crystal, space group, expt., method, remark, largest single-site spin moment (m_max) [Bohr magnetons]
CrGdB4, No. 55, -, PBE+U, -, 6.860
MoFeSr3O7, No. 107, -, PBE+U, -, 4.200
Sn5MnTi5, No. 71, -, DFT (PBE), -, 3.210
GaNiBaF7, No. 15, -, DFT (r2SCAN), -, 1.770
MnLiF3, No. 56, -, PBE+U, -, 4.583
Ca2TiRuO6, P4/mmm, -, hybrid DFT (HSE06), doubtful, 1.126
FeCr2BiO6, No. 146, -, PBE+U, -, 4.240
SnCoSr, No. 62, -, DFT (PBE), -, 0.380
Ba5V4O15, P-3m1, -, PBE+U, -, 0.000
Zr3Co2Ga6, Pmmn, -, DFT (PBE), -, 0.760
manganese metatitanate-II, -, "ordered moment = 3.9 μB (for Mn, at 2 K, by neutron diffraction)", DFT (LDA), -, 4.447
FeNiO2, P4/mmm, -, hybrid DFT (HSE06), -, 3.665